Within DFT-PBEsol, Sr2HfSe4 [No. 139] is found to have a cell volume per atom of 29 A^3/atom.
Within DFT (r2SCAN), cuprite Cu2O (-3% uniaxial strain along [110]) is found to have a cell volume per atom of 13 A^3/atom. As measured, unstrained Cu2O (Pn-3m) has a volume of 12.96 Å³/atom (diffraction).
Within DFT (LDA), Ga2AlN3 [C2221] is found to have a cell volume per atom of 11 A^3/atom.
Al2BP3 [No. 119] was studied in DFT (r2SCAN), where its cell volume per atom equals 17 A^3/atom.
NiSi2 [Fm-3m] was studied in DFT (r2SCAN), where its cell volume per atom equals 13 A^3/atom. Measurements on it find a volume of 13.17 Å³/atom (diffraction).
CsSbO2 [No. 15] was studied in DFT (r2SCAN), where its cell volume per atom equals 24 A^3/atom.
Within MACE-MPA-0 (machine-learned potential), Al4GeO8 [No. 12] (+1% uniaxial strain along [100]) is found to have a cell volume per atom of 10 A^3/atom.
Within DFT-PBEsol, MgLu3O [Pm-3m] (+1% biaxial strain in the (111) plane) is found to have a cell volume per atom of 20 A^3/atom.